r²SCAN run on CeIr3Si2 (cerium iridium silicide) (space group Imma, #74) finished: volume per atom = 16.4 A^3/atom [measured: volume = 16.33 Å³/atom (diffraction)]
r²SCAN run on LiCeAgSe3 (lithium cerium silver selenide) (space group P21/m, #11) finished: net magnetic moment μ = 0.00 Bohr magnetons per atom